Simulation summary

At the DFT (LDA) level, rock-salt ZrN (space group Fm-3m) (+3% biaxial strain in the (001) plane) shows a lowest optical-branch frequency at the BZ center (negative for an imaginary mode) of 432.0 cm^-1. At the DFT (LDA) level, Nb3Sb (space group Pm-3n) (remark: without LO-TO splitting) shows a top zone-centre optical mode of 249 cm^-1. When it is measured, the highest zone-centre phonon is 264.6 cm⁻¹ (single crystal, 33 K, Raman scattering). According to PET-MAD-S 1.6 (machine-learned potential), TaNbN2 (space group P-6m2) has a cell volume per atom of 10.6 Å3/atom. At the DFT (r2SCAN) level, Pb3SnTi2O9 (space group Cm) shows a heat of formation of -2.22 eV per atom.